r2SCAN predicts that ZnCoS₂ [No. 26] has a mass per unit volume of 4.13 g/cc, a decomposition energy (negative if stable) of 23 meV per atom and a cohesive energy of 3.73 eV/atom. When CuGaO2 (R-3m) is measured, the volume is 11.32 Å³/atom (diffraction). HSE06 predicts that delafossite copper(I) gallium oxide [No. 166] has a volume of 11.0 Å3/atom. r2SCAN predicts that Co₂GaAs [No. 25] has a formation energy of -0.12 eV/atom. r²SCAN+rVV10 gives ZnSnO₂ [No. 84] a formation energy of -1.37 eV/atom. r2SCAN gives a (119)-oriented surface of Ag₁₀In₆P₇ [No. 115] a surface energy per unit area of 0.69 J/m2. r²SCAN, from the elastic constants gives ScSbO₄ [No. 65] a compressional wave speed in the polycrystal of 7.78 km/s, a shear-wave speed in the polycrystal of 4.31 km/s and a Debye characteristic temperature from elastic data of 609 K. r2SCAN predicts that the (111) surface of PtBe2Al [Fm-3m] (remark: perhaps lowered by a distortion) has a surface energy per unit area of 1.06 J/m2. PBEsol gives In₈GeO₈ [No. 225] (wavelength: 633, thickness: 10) a b* value of -15, a CIELAB chroma C*_ab of 28, an integrated solar absorptance A_sol of an optically flat surface of 67 %, a daylight transmittance at a film thickness of 10 nm of 64 %, a hyperbolic bandwidth of 0.00 eV and a ΔR between polarizations at 633 nm of 0 points. HSE06 gives LiPtAsO₅ [No. 2] a calculated direct gap E_g^dir of 3.78 eV. PBEsol gives a (311)-oriented surface of VWTc₂ [No. 225] a surface energy per unit area of 3.48 J/m2. r2SCAN predicts that the (10-14) surface of LiPdGa [P-3m1] has a surface energy per unit area of 1.04 J/m2. r2SCAN predicts that ZrNb2C3 [Immm] has a net spin moment of 0.00 Bohr magnetons per atom. HSE06 gives MgNiO₂ [No. 166] a calculated energy gap of 5.15 eV. Boltzmann transport at a constant relaxation time (r²SCAN's bands fitted to HSE06's, with spin-orbit coupling) predicts that CuScSe2 [P3m1] (temperature: 600, bands: hse06, doping: 21) has a Seebeck coefficient at 600 K and a hole concentration of 10²¹ cm⁻³ in the constant relaxation time approximation of 74 μV K⁻¹, a hole transport effective mass at 600 K and a carrier density of 10²¹ cm⁻³ of 0.70 m₀, a N_v*K* (p = 10²¹ cm⁻³, T = 600 K) of 2.5, a p-type PF_max (600 K, τ = 10 fs) of 21.1 μW/(cm K²), a (S²σ)_max for hole doping along the highest-PF axis (CRTA, τ = 10 fs, T = 600 K) of 26.8 μW/(cm K²) and a p-type power factor anisotropy at 600 K (best-axis peak over worst-axis value at the same doping) of 1.5. r2SCAN gives OsTe2 [Pa-3] a calculated energy gap of 0.00 eV. r2SCAN gives RuBe₄Si [No. 216] a net spin moment of 0.00 Bohr magnetons per atom.